PBEsol predicts that hexagonal Mo3 S8 Ti1 (space group No. 187) (remark: doubtful: it includes the strain energy of another functional's geometry) has an E$_f$ of -1.03 eV/atom. PBEsol gives monoclinic Al4 As3 Ga2 Sb3 (space group No. 8) (under biaxial strain of -1.5% in the (100) plane) (remark: doubtful) a hole conductivity effective mass (directional harmonic mean) of 0.138 mₑ. PBEsol gives tetragonal Pb1 S4 Si1 (space group No. 82) a theoretical direct band gap of 0.994 eV. As measured, CaSe (Fm-3m) has a highest zone-centre phonon of 168 cm⁻¹ (single crystal, infrared reflection). PBEsol gives NaCl-type calcium selenide (remark: without LO-TO splitting) a top zone-centre optical mode of 182 cm⁻¹. PBEsol gives hexagonal Mg1 Ni4 Pb1 Si2 (space group No. 187) a volumetric mass density of 7.978 g/cm^3, a nearest-neighbor distance averaged over all atoms of 2.410 angstrom, an a of 3.891 angstrom, a unit-cell edge length c of 8.296 angstrom and a ⟨d⟩ from the Mg site to its 14 NNs of 2.730 angstrom. PET-OMAD-S (machine-learned potential) gives monoclinic N7 Sc4 Y3 (space group No. 12) (ordering with C2/m symmetry, 48% of pairs unlike) an arithmetic mean of the Voigt and Reuss shear moduli of 136.3 GPa, an E$_{VRH}$ of 325.2 GPa, a ν (Hill average) of 0.193, a polycrystalline longitudinal sound velocity of 8.329 km/s, a polycrystalline transverse sound velocity of 5.138 km/s and a Debye temperature Θ$_D$ from the average sound velocity of 726.9 K. In experiments on unstrained RbMnSb (P4/nmm), the ordered moment is 4.22 μB (powder, for Mn, 9.9 K, neutron diffraction). r2SCAN predicts that RbMnSb (space group P4/nmm) (on the lattice of CsMnSb) has an arithmetic mean of the Voigt and Reuss shear moduli of 11.58 GPa, an E$_{VRH}$ of 25.47 GPa, a highest spin moment of any atom of 4.262 μ_B, a ν (Hill average) of 0.100 and a polycrystalline longitudinal sound velocity of 2.489 km/s. PBE predicts that trigonal Hf1 O6 Sn1 Zr1 (space group No. 156) has an E$_f$ of -2.75 eV/atom. PBEsol gives a sheet of PtSe2 a nearest-neighbor distance averaged over all atoms of 2.497 angstrom, a height difference Δz between the highest and lowest atoms of 2.593 angstrom, an a of 3.696 angstrom and a ⟨d⟩ from the Se site to its 3 NNs of 2.497 angstrom. PET-MAD-S 1.6 (machine-learned potential) predicts that InGaAsSb (space group P3m1) (on the lattice of InAlAsSb) has a stiffness matrix element C44 of 23.07 GPa, a ν (Hill average) of 0.263, a polycrystalline longitudinal sound velocity of 4.014 km/s, a polycrystalline transverse sound velocity of 2.277 km/s and a Debye temperature Θ$_D$ from the average sound velocity of 245.6 K. PBEsol gives Fe2S3 (space group R-3c) a mean atomic volume of 13.1 Å³/atom. PBEsol predicts that Na2TaNbO6 (space group R-3) has a mean atomic volume of 11.9 Å³/atom. PBEsol predicts that a 2D form of S2 Sb2 Sn1 Te2 (strained +1% along both in-plane axes) has an electron effective mass of 0.29 mₑ. Experimentally, MnCo2Si (Fm-3m) has a = 5.66 Å (polycrystal, 295 K, X-ray diffraction). PBEsol gives Heusler MnCo$_2$Si an a of 5.577 angstrom, a volumetric mass density of 7.694 g/cm^3 and a nearest-neighbor distance averaged over all atoms of 2.415 angstrom. Experimentally, unstrained GaSb (F-43m) has a shear modulus of 34.2 GPa (isotropic average of measured elastic constants), a Young's modulus of 85 GPa (polycrystal, 298 K), a C11 of 88.4 GPa (at 298 K, from ultrasonic wave velocities) and a C12 of 40.37 GPa. Experimentally, unstrained GaSb (sphalerite, F-43m) has a Poisson's ratio of 0.3. Experimentally, unstrained GaSb (zinc blende, F-43m) has a C44 of 43.22 GPa (single crystal, 296 K, ultrasound). LDA predicts that zinc-blende gallium antimonide (constrained to the GaBi lattice) has an arithmetic mean of the Voigt and Reuss shear moduli of 29.84 GPa, an E$_{VRH}$ of 69.25 GPa, a stiffness matrix element C11 of 64.28 GPa, a stiffness matrix element C12 of 18.84 GPa, a stiffness matrix element C44 of 35.81 GPa and a ν (Hill average) of 0.160. PBE predicts that rhombohedral Be1 Hg1 S2 (space group No. 160) has a Debye temperature Θ$_D$ from the average sound velocity of 268.7 K. LDA gives Nb4CN3 (space group P-3m1) (remark: doubtful: it includes the strain energy of another functional's geometry) an E$_f$ of -1.34 eV/atom. PBEsol gives hexagonal Hf1 N2 Ti1 (space group No. 187) a mean atomic volume of 10.4 Å³/atom. revPBE predicts that B1 zinc sulfide has a stiffness matrix element C11 of 147.4 GPa. rSCAN gives monoclinic Ge2 O8 Si1 Zr1 (space group No. 5) (remark: doubtful: it includes the strain energy of another functional's geometry) an E$_f$ of -2.42 eV/atom. PBE predicts that tetragonal B1 Sc2 Si2 (space group No. 139) has an E$_f$ of -0.08 eV/atom. When unstrained RbCl (rock salt, Fm-3m) is measured, the band gap is 8.5 eV (mostly low-temperature values). PBE gives cubic rubidium chloride (space group No. 225) (constrained to the KCl lattice) a theoretical energy gap of 5.30 eV. PBE0@PBE gives MgCdSnGeO6 (space group R3) (-3% biaxial strain in the (0001) plane) a theoretical energy gap of 4.17 eV. r²SCAN+D3(BJ) gives KNbO3 (space group P4mm) (+2.4% uniaxial strain along [100], other dimensions held) a theoretical direct band gap of 2.760 eV. PBE predicts that cubic C2 Cd1 Mg1 Sc6 (space group No. 225) ((001) in-plane biaxial strain of +3%, no out-of-plane cell relaxation) has a theoretical energy gap of 0.00 eV. SevenNet-l3i5+D3(BJ) (machine-learned potential) predicts that rhombohedral C5 Si4 Ti1 (space group No. 160) has an E$_f$ of -0.23 eV/atom. PBE predicts that orthorhombic Hf1 O8 Si1 Zr2 (space group No. 38) has a theoretical direct band gap of 3.602 eV. vdW-DF-cx predicts that Al3B5N8 (space group Pmm2) (at 3 GPa) has a hole conductivity effective mass (directional harmonic mean) of 1.387 mₑ. Experimentally, HfO2 (phase not stated) at ambient pressure has a smallest direct gap of 5.9 eV. PBE gives cubic HfO2 (space group Fm-3m) (at 8 GPa) a theoretical direct band gap of 3.878 eV. In the lab, SnO2 (P42/mnm) shows a shear modulus of 101.8 GPa (rutile), a Young's modulus of 263 GPa (298 K), a C11 of 261.7 GPa (cassiterite (rutile structure), 298 K), a C12 of 177.2 GPa (cassiterite (rutile structure), 298 K) and a C13 of 155.5 GPa (single crystal). r2SCAN gives rutile tin dioxide an arithmetic mean of the Voigt and Reuss shear moduli of 99.60 GPa, an E$_{VRH}$ of 258.9 GPa, a stiffness matrix element C11 of 261.8 GPa, a stiffness matrix element C12 of 181.6 GPa and a stiffness matrix element C13 of 159.4 GPa. r²SCAN+D3(BJ) predicts that rhombohedral Ga2 Se1 Te1 (space group No. 160) has an a of 3.921 angstrom, a unit-cell edge length c of 24.71 angstrom, a volumetric mass density of 5.241 g/cm^3, a nearest-neighbor distance averaged over all atoms of 2.496 angstrom, a shortest Se nearest-neighbour distance of 2.511 angstrom and a distance from selenium to the furthest atom in its first coordination sphere of 2.511 angstrom. PBEsol gives monoclinic Si2 Ti1 Zr1 (space group No. 11) a density of states N(E) averaged over approximately E$_F$ ± 0.2 eV of 0.296 states/eV per atom.